Computed values

tetragonal SrF2 (space group #139), biaxially strained by -2.25% in the (001) plane
functional: r2SCAN meta-GGA
calculated widest gap near the Fermi level: 7.732 eV
calculated gap between filled and empty levels: 7.732 eV

Ga2TeSe (space group R3m), sheet, 2 layers
functional: HSE06 hybrid DFT
calculated band gap: 1.7 eV
experimental value: GaTe0.5Se0.5 (alloy, monoclinic, C2/m): band gap 1.8 eV (nanostructure, photoluminescence)

L10 NiFe, (101) surface plane, film thickness 10.3 Å
functional: MACE-MPA-0 (machine-learned potential)
surface energy: 2.3 J/m2

orthorhombic MoMn (space group #65), (100) surface plane, film thickness 10.9 Å
functional: DFT (PBEsol)
density of states within about 0.2 eV of the Fermi level: 0.928 states/eV per atom
spin polarisation near the Fermi level: 16.33 %
largest spin moment on one atom: 3.691 μB

Cd2HgTe3 (space group I-4m2), (100) surface, 4.7 Å film
functional: DFT (PBE)
ionization energy: 5.3 eV

tetragonal NaLi3Ga4S8 (space group #81)
functional: DFT-LDA
remark: doubtful: it includes the strain energy of another functional's geometry
energy of mixing from NaGaS2 and LiGaS2 in the I-42d structure: 14.18 meV/atom

c-BP, neutral boron monovacancy, supercell size: 54 atoms
functional: DFT (PBE)
remark: doubtful
net spin moment of the cell: 0.184 μB
largest spin moment on one atom: 0.012 μB

tetragonal CdZn2S3 (space group #119)
functional: DFT (PBE)
lattice constant a: 3.944 Å
lattice constant c: 16.98 Å

orthorhombic SnPbZrTiO6 (space group #44)
functional: DFT (PBE)
remark: doubtful: it includes the strain energy of another functional's geometry
energy of mixing from Pb2ZrTiO6 and Sn2ZrTiO6 in the I4mm structure: -0.428 meV/atom

monoclinic HfPtS2Se2 (space group #6)
functional: rev-vdW-DF2
lowest optical phonon at the zone centre (negative if imaginary): 74.05 cm⁻¹

thortveitite (Sc2Si2O7) (space group C2/m), (110) surface, 5.1 Å film
functional: WC
electron affinity: 3.2 eV

alpha-Ga, (010) surface plane, film thickness 3.9 Å
functional: PBE+rVV10L
calculated band gap: 0.0 eV
experimental value: bulk Ga (Cmce): band gap 0 eV (a metal, no gap)

hexagonal Sc6CdIn (space group #187), aluminum on the indium site, 1/6 substitution
functional: r2SCAN meta-GGA
substitution energy: 0.2 eV

tetragonal PtAu (space group #123)
functional: DFT (PBEsol)
bulk modulus: 230 GPa

orthorhombic LaC2 (space group #69)
functional: r2SCAN meta-GGA
lattice constant a: 5.590 Å
lattice constant b: 5.594 Å
lattice constant c: 6.575 Å
density: 5.262 g/cm³
mean distance to the nearest neighbour: 1.739 Å
mean distance from C to its nearest neighbour: 1.287 Å
experimental value: LaC2 (CaC2 type, I4/mmm): density 5.319 g/cm³

monoclinic SnGeSi2O8 (space group #6)
functional: SevenNet-l3i5+D3(BJ) (machine-learned potential)
volume: 9 Å³/atom